First-principles data

Formula & Space group & Case & Method & Result & experiment \\
\hline
orthorhombic OPb & - & at 0.5 GPa & HSE06+D3 & lattice constant a 5.947 angstrom; length of lattice vector b 5.590 angstrom; lattice parameter c 4.696 angstrom; theoretical density 9.496 g/cm3; mean NN distance 2.219 angstrom; shortest bond length from Pb to its first coordination sphere 2.219 angstrom & OPb (Pbcm): a = 5.891, b = 5.489, c = 4.775 Å (diffraction, on the paper's own axes); OPb (massicot, Pbcm) at ambient pressure: density = 9.641 g/cm³ (300 K, X-ray cell volume) \\
Co₅Si₃ & Cmmm & on the lattice of Co5Ge3 & r²SCAN & electronic density of states near the Fermi level (within about 0.2 eV) 0.646 states/eV per atom; electron spin polarization in an energy window around EF -14.30 %; largest on-site spin moment 1.401 μ_B & - \\